How well do first-principles methods describe TiAs2O7 (P21/c)?

### Volume
| source | value | notes |
|---|---|---|
| hybrid DFT (HSE06) | 14.17 Å³/atom | calculated |
| DFT (r2SCAN) | 13.72 Å³/atom | calculated |
| expt. | 13.49 Å³/atom | 298 K, diffraction |